| formula | space group | system | theory | remark | result | experimental value |
|---|---|---|---|---|---|---|
| Ba3Sb2O8 | R-3m | - | r²SCAN | - | density 5.70 g/cc; formation energy with respect to competing phases 60 meV per atom; atomization energy per atom 4.94 eV/atom | - |
| ordered Mg0.2Hg0.4Cd0.4Te | No. 119 | Br interstitial defect | r2SCAN+rVV10 | - | change in cell volume induced by one extra bromine atom 27.3 Å^3; change in the cell's net magnetic moment due to a single bromine interstitial 0.00 μB | - |
| hexagonal NiO3Sr | - | - | r2SCAN+U+rVV10 | - | hole effective mass in the lightest direction 1.66 m0; maximum eigenvalue of the hole effective-mass tensor 2.81 m0; splitting between the spin-up and spin-down valence band maxima 0.00 eV; energy separation to the next band at the valence band maximum 0.39 eV | - |
| V5Si3B | P63/mcm | (0001) surface | r²SCAN | - | specific surface energy 2.69 J/m^2 | - |
| Cd3BeS4 | I-42m | - | a search for surface states (r2SCAN) | may differ on a face or cut of like energy | theoretical band gap narrowing due to unoccupied surface states 0.00 eV; theoretical extent of occupied surface states into the band gap 0.00 eV; theoretical energy range of the band gap covered by surface states 0.00 eV | - |
| AgGa2Li2 | No. 166 | - | r²SCAN | - | compression modulus 58 GPa | - |
| 2H-GdI2 | - | - | r2SCAN+rVV10 | - | density 6.24 g/cc; formation energy with respect to competing phases -71 meV per atom; atomization energy per atom 3.93 eV/atom | - |
| Al7Ga24InN32 | No. 1 | - | r2SCANh | - | formation energy from the elements -0.86 eV/atom | - |
| Hg2GeTe4 | I-42m | - | r2SCAN+rVV10 | - | theoretical band-gap energy 0.73 eV | Hg2GeTe4 (I-4): band gap = 0.4 eV (polycrystal, Goldsmid-Sharp estimate from the measured Seebeck maximum) |
| Sb3Te6Y | No. 166 | ISPIN = 1 | r2SCAN+rVV10 | - | density 6.09 g/cc; atomization energy per atom 3.28 eV/atom | - |
| C4TaTi3 | No. 221 | - | r²SCAN | - | cell volume per atom 10.4 Å3/atom | - |
| CN4O2Rb | No. 15 | - | r2SCAN+rVV10 | - | formation energy from the elements -0.23 eV/atom | - |
| Se2Si | No. 122 | - | HSE06 | - | theoretical lowest direct bandgap 3.33 eV; theoretical Eg (with SOC) 3.21 eV | Se2Si (phase not stated): band gap = 2.4 eV |
| Bi2CsCuS4 | No. 36 | - | r²SCAN | - | density 5.71 g/cc; formation energy with respect to competing phases 10 meV per atom; atomization energy per atom 3.26 eV/atom | - |
| BS3Y4 | No. 65 | - | r2SCAN+rVV10 | - | formation energy from the elements -1.91 eV/atom | - |
| Cu2GeHgS2Se2 | No. 5 | - | r²SCAN | - | density 6.02 g/cc; formation energy with respect to competing phases 19 meV per atom; atomization energy per atom 3.22 eV/atom | - |
| C64MgO64Ru15 | No. 12 | - | HSE06 | - | theoretical band-gap energy 1.85 eV | - |
| Dy2InTe | No. 63 | neutral vacancy on the In sublattice | r²SCAN | 4f moments left out | net moment change per monovacancy (ΔM_vac) 0.00 μB | - |
| CaY2Te3 | P-3m1 | (10-13) surface | r2SCAN+rVV10 | perhaps lowered by a distortion | specific surface energy 0.66 J/m^2 | - |
| CaOZr3 | No. 63 | - | r²SCAN | - | compression modulus 73 GPa | - |
| CNb2S2 | No. 166 | - | r2SCAN+D4 | - | cell volume per atom 16.1 Å3/atom | volume = 15.76 Å³/atom (diffraction) |
| monteponite (CdO) | - | - | r²SCAN | - | compression modulus 149 GPa | bulk modulus = 140 GPa |
| double perovskite LaMgNaO6Te | - | - | HSE06+D3 | - | formation energy from the elements -2.38 eV/atom | - |
| CdZn3S4 | P-43m | - | HSE06 | - | theoretical band-gap energy 2.99 eV | Cd0.25Zn0.75S (alloy, P63mc): band gap = 3.2 eV (film, optical absorption) |
| AgMg3Al4(HPO4)4(PO4)4·8H2O | No. 1 | - | r²SCAN | - | density 2.59 g/cc; formation energy with respect to competing phases 19 meV per atom; atomization energy per atom 4.79 eV/atom | - |
| Gd3YO6 | Ia-3 | - | HSE06 | - | theoretical band-gap energy 5.31 eV | - |
| IrLa2O6 | No. 19 | (110) surface | r²SCAN | - | specific surface energy 0.98 J/m^2 | - |
| ordered Mg0.75Hg0.25S | No. 215 | - | HSE06 | - | theoretical band-gap energy 2.98 eV | - |
| ScSiW | No. 189 | (21-30) surface | LDA | - | specific surface energy 2.44 J/m^2 | - |
| C2MgO6Sr | No. 148 | - | r2SCAN, with faces that a learned potential relaxed and DFT didn't | - | E_f (5 nm NP, from slabs relaxed by MLIP, not DFT) -2.267 eV/atom | - |
| Ru4Ir5 | I4/mmm | - | r²SCAN | - | density 18.14 g/cc; formation energy with respect to competing phases 27 meV per atom; atomization energy per atom 6.78 eV/atom; total density of states (TDOS) at EF 0.87 per eV per atom | - |
| CdPd2ScY4 | No. 140 | - | r²SCAN | - | cell volume per atom 25.3 Å3/atom | - |